DFT results

Formula  Space group  Case  Method  Remark  Result  lab value
HfMnCoRh  F-43m  +0.5% uniaxial strain along [001]  r2SCAN  -  atomic volume 15 A^3/atom  -
Hf3FeRh2  P4/mmm  -  WC  -  DOS within ~0.2 eV of EF 0.809 states/eV per atom; near-EF spin polarization 13.23 %; maximum local spin moment 1.017 μB  -
NaSrHgBi  F-43m  -4.5% biaxial strain in the (001) plane  HSE06  -  electron effective mass m* 0.23 mₑ  -
Ti2MoS6  -  sheet  r2SCAN  -  DOS within ~0.2 eV of EF 0.727 states/eV per atom  -
La2Cr2CSi2  I4/mmm  at 6 GPa  LDA  -  DOS within ~0.2 eV of EF 0.923 states/eV per atom  -
Ca2CdCuO4  Cmmm  -  TPSS  doubtful: it includes the strain energy of another functional's geometry  E_f -1.8 eV atom⁻¹  -
Sn2S3Se  P-1  -3.6% biaxial strain in the (001) plane  LDA  doubtful: the gap is so narrow that the bands may be inverted  mh* (harmonic average over directions) 0.573 mₑ  -
MnS2  P63mc  -3.6% biaxial strain in the (0001) plane  LDA  -  net magnetization 0.6 Bohr magnetons per atom  -
Bi2O2Te  I4/mmm  -  HSE12  doubtful  calculated bandgap energy 0.6 eV  -
Ti6O  P-31c  +2% biaxial strain in the (0001) plane  GFN1-xTB (tight binding)  -  atomic volume 16 A^3/atom  unstrained Ti6O (P-31c): volume = 15.49 Å³/atom (diffraction)
GaAlBP3  Imm2  on the lattice of InAlBP3  BLYP  doubtful  electron effective mass m* 0.35 mₑ  -
C16H22Br6F2As2Sn  P-1  -  vdW-DF2  doubtful  mh* (harmonic average over directions) 2.703 mₑ  -
ZnHfO3  R-3  -  PBEsol  -  calculated bandgap energy 3.9 eV  -
HfFe4Zr  F-43m  +1% uniaxial strain along [001]  GAM  -  DOS within ~0.2 eV of EF 0.552 states/eV per atom; near-EF spin polarization -0.11 %; maximum local spin moment 2.215 μB  -
C4O6  P21/c  -  PBEsol0  -  calculated min. direct gap 5.611 eV  -
TaW4MoN6  P3m1  -  PET-MAD-S 1.6 (machine-learned potential)  -  min. optical phonon freq. at Γ (imag. as negative) 30.86 cm-1  -